Calculated properties

Calculations on the (11-20) surface of GeSiCSn in R3m (5.6 Å film) with DFT-PBE yield a work function Φ of 4.77 eV.
With DFT-PBE, we obtain for the (11-20) facet of rhombohedral Al2Tl2AuCo in R-3m, no. 166 (slab thickness = 4.2 Å) (remark: doubtful) a N(E) within ~0.2 eV of EF of 0.759 states/eV per atom.
With rev-vdW-DF2, we obtain for galena (PbS) in Fm-3m, no. 225 a calculated energy band gap of 0.47 eV. Experiment gives it a band gap of 0.41 eV (cubic, 298 K).
With rev-vdW-DF2, we obtain for Pb4TeSe3 in Pm-3m (remark: doubtful: it includes the strain energy of another functional's geometry) an E_mix (ref. PbSe and PbTe, both Fm-3m) of 28.61 meV per atom.
Calculations on orthorhombic Si12C10SnGe in Amm2, no. 38 with SCAN (remark: doubtful: it includes the strain energy of another functional's geometry) yield an E_mix (ref. Si6C5Ge and Si6C5Sn, both Pmm2) of 3.349 meV per atom.
With DFT (r2SCAN), we obtain for triclinic H2Zn4AsPO10 in P1, no. 1 an E_mix (ref. HZn2PO5 and HZn2AsO5, both P-1) of 2.228 meV per atom.
With r2SCAN+D3(BJ)-ATM, we obtain for a neutral interstitial C atom in cubic In3Te4 in Fd-3m, no. 227 (calculated in a cell of 28 atoms) (remark: doubtful: the cells may differ in a second way, such as a distortion that only some of them made, so their differences needn't come from the stated change) a N(E) within ~0.4 eV of EF of 0.207 states/eV per atom.
With DFT-PBE, we obtain for a neutral vacancy on the O sublattice (next to 2 Al and 1 Sc) in monoclinic Al3ScO6 in Cm, no. 8 (vs. pure elements, 30 atoms/cell) an E_f of 6.10 eV.
With DFT-PBEsol, we obtain for a 2D sheet of ReMoSe4 a cell parameter a of 3.189 Å, a unit-cell parameter b of 5.682 Å, a ⟨dNN⟩ of 2.504 Å, a distance between the outermost atomic planes of 3.590 Å and an average distance d_avg from Se to the 3 nearest atoms of 2.526 Å.
With HSEsol, we obtain for hexagonal Ba3SSe2 in P-6m2, no. 187 a calculated largest eigenvalue gap in the neighborhood of the Fermi level of 2.829 eV and a calculated occupied-unoccupied gap of 2.829 eV.
Calculations on the (001) surface of Sc2AlN3 in Cmcm (4.3 Å film) with LAK yield a valence band maximum below the vacuum level of 3.61 eV.
With SevenNet-l3i5 (machine-learned potential), we obtain for InGaSb2 in P3m1 a bulk modulus B0 of 35 GPa.
With PET-MAD-S 1.6 (machine-learned potential), we obtain for monoclinic ordered TiSi0.5Ge0.5 in C2/m, no. 12 (remark: without LO-TO splitting) a highest optical phonon frequency at Γ of 366 cm-1.
Calculations on the (110) facet of rutile SnO2 (slab thickness = 6.8 Å) with TPSS (remark: doubtful: it includes the strain energy of another functional's geometry) yield a γ_surf of 0.97 J m-2.
With PBE0, we obtain for N on the O site in orthorhombic ZrO2 in Ccce, no. 68 (25% N doping, -3.6% biaxial strain in the (110) plane) a calculated largest eigenvalue gap in the neighborhood of the Fermi level of 3.532 eV and a calculated occupied-unoccupied gap of 0.000 eV. In experiments on undoped ZrO2 (phase not stated), the band gap is 5.8 eV (indirect).
With MACE-MPA-0 (machine-learned potential), we obtain for As on the Ge site in orthorhombic ordered Ge0.25Si0.75 in Fmm2, no. 42 (1 out of 8) a substitution energy E_sub of 0.09 eV.
With DFT-PBE, we obtain for a neutral vacancy on the Al sublattice (site 2 of 5) in monoclinic Al5GaN6 in Cm, no. 8 (calculated in a cell of 36 atoms) a total spin moment ms of the cell of 2.999 Bohr magnetons and a maximum atom-resolved spin moment of 0.455 Bohr magnetons.
With DFT-PBE, we obtain for the (11-20) surface of AuNiSb2 in P-3m1 (8.4 Å film) a ⟨dNN⟩ of 2.595 Å, a film thickness measured between the outermost atomic centers of 6.319 Å and a smallest interatomic separation of 2.527 Å.
With CHGNet 0.3.0 (machine-learned potential), we obtain for cubic ZnGeFe4O8 in F-43m, no. 216 a mean atomic volume of 11.1 A^3/atom.
Calculations on a neutral interstitial F atom in hexagonal CdSe (calculated in a cell of 36 atoms) with DFT-PBEsol yield a maximum host-atom displacement Δr_max of 0.288 Å.
Calculations on Hg substituting for Au in AuCuSn2 in P-3m1 (11.1% Hg) with DFT-PBEsol (remark: doubtful: differences from other cells or methods may come from unequal k-meshes, smearings or other settings) yield a N(E) within ~0.4 eV of EF of 0.347 states/eV per atom.
With r2SCAN+SOC, we obtain for the (11-20) facet of rhombohedral PbSiGe2 in R3m, no. 160 (slab thickness = 12.7 Å) (remark: doubtful: it includes the strain energy of another functional's geometry) a γ_surf of 0.71 J m-2.
With DFT-PBEsol, we obtain for the (010) facet of monoclinic Al2GaIn2As5 in Cm, no. 8 (slab thickness = 4.1 Å) an E_vac − E_CBM of 3.72 eV.
With MACE-MPA-0 (machine-learned potential), we obtain for fcc Co a mean atomic volume of 10.9 A^3/atom. When it is measured, the volume is 11.13 Å³/atom (diffraction).
With PET-OMAD-S+D3(BJ) (machine-learned potential), we obtain for CdZnTe2 in P-4m2 a mean atomic volume of 29.9 A^3/atom.
Calculations on the (001) facet of B20 RhGe in P213, no. 198 (slab thickness = 9.7 Å) with DFT-PBE (remark: doubtful: it includes the strain energy of another functional's geometry) yield a γ_surf of 1.02 J m-2.
With r2SCAN+D3(BJ), we obtain for the (110) facet of cubic CaCl2 in Fm-3m, no. 225 (slab thickness = 11.7 Å) a valence band maximum below the vacuum level of 6.47 eV.
Calculations on orthorhombic ZnCd3Te2Se2 in Cmm2, no. 35 with MACE-MPA-0+D3(BJ) (machine-learned potential) yield a modulus of rigidity (Hill average) of 13.72 GPa, a Hill Young's modulus EH of 37.42 GPa and a highest Gamma-point phonon wavenumber of the calculated cell of 185.3 cm-1.
With DFT-PBE, we obtain for orthorhombic ordered Si0.25Ge0.75O2 in Immm, no. 71 a cell parameter a of 5.710 Å, a unit-cell parameter b of 6.244 Å and a c-axis lattice parameter of 6.267 Å.
Calculations on the (110) facet of tetragonal FeMnVTi in P4mm, no. 99 (slab thickness = 6.1 Å) with AM05 (remark: doubtful) yield a N(E) within ~0.2 eV of EF of 1.291 states/eV per atom.
Calculations on a 2D sheet of Janus PtSSe (3-layer) with DFT (LDA) (remark: doubtful) yield a work function Φ of 5.73 eV.
Calculations on a neutral vacancy on the F sublattice (next to 1 Sn) in tetragonal SnBaF4 (vs. pure elements, 24 atoms/cell) with rev-vdW-DF2 yield an E_f of 5.29 eV.